LiFe2ZnAs2 (lithium iron zinc arsenide) [P4mm], +2% uniaxial strain along [001], other dimensions held; MACE-MPA-0 (machine-learned potential); lowest q = 0 optical phonon frequency ν_opt (minus sign if imaginary): 98.83 cm^-1
CdHgS2 [Cm]; PBEsol; ⟨dNN⟩ (Hg site, 4-fold coordination): 2.547 Å
Pb2SnTiO6 (lead tin titanium oxide) [Pmm2], -1.6% biaxial strain in the (001) plane; PBE; E_strain: 4.029 meV/atom; mean biaxial stress (tension positive): -2.742 GPa
In2O3 (indium oxide) [P-4m2]; PBE (remark: doubtful: it includes the strain energy of another functional's geometry); formation energy per atom: -1.23 eV per atom; vs experiment: In2O3 (Ia-3): formation enthalpy = -925.8 kJ/mol (298 K, Kubaschewski thermochemical tables)
Ti2VC3 (titanium vanadium carbide) [I4/mmm]; MACE-MPA-0 (machine-learned potential); elastic stiffness c44: 166.8 GPa; Poisson's ratio from the Hill-averaged bulk and shear moduli: 0.226; polycrystalline longitudinal sound velocity: 10.43 km s⁻¹; aggregate shear-wave velocity VS: 6.207 km s⁻¹; Debye temperature from elastic wave velocities: 956.6 K
PbSO4 [Pmn21]; PBEsol; shear modulus (VRH average): 16.82 GPa; E_VRH: 45.00 GPa
GaAlO3 (gallium aluminum oxide) [R3m], -0.8% biaxial strain in the (11-20) plane; MACE-MPA-0 (machine-learned potential); E_strain: 1.243 meV/atom; mean biaxial stress (tension positive): -2.541 GPa
Cs2SnI6 [Fm-3m]; PET-OMat-S (machine-learned potential); shear modulus (VRH average): 2.47 GPa; E_VRH: 6.48 GPa; elastic stiffness c11: 7.79 GPa; elastic stiffness c12: 4.74 GPa; elastic stiffness c44: 3.41 GPa; Poisson's ratio from the Hill-averaged bulk and shear moduli: 0.312
InGa2AlP4 (indium gallium aluminum phosphide) [Amm2]; r2SCAN; computed lowest direct band-gap energy E_dir: 1.746 eV
SnGeSi2O8 [C2], +0.8% uniaxial strain along [100]; PBE+D3(BJ); computed band-gap energy: 2.87 eV
WMo3Te8 [P-6m2], -3% uniaxial strain along [11-20], other dimensions held; HSE06@PBE; computed lowest direct band-gap energy E_dir: 1.490 eV
Ga2AlN3 (gallium aluminum nitride) [Cm]; PBE0@PBE; computed band-gap energy: 4.34 eV; vs experiment: Ga2AlN3 (alloy, P63mc): band gap = 4.09 eV (film, photoluminescence peak)
TaNbN2 [Pm], -1% uniaxial strain along [100]; PET-OMat-S (machine-learned potential); E_strain: 1.349 meV/atom; uniaxial normal stress (compression negative): -3.771 GPa
ScTeCl, sheet, +2.4% uniaxial strain in its plane, at right angles to a shortest lattice vector; LDA; EA: 5.10 eV
Pt2HgTe3 [P-3m1], -3% biaxial strain in the (0001) plane; r2SCAN; cell volume per atom: 24.7 Å^3/atom
MgCdW2O8 (magnesium cadmium tungsten oxide) [P2]; PBE; conduction-band effective mass: 2.24 m0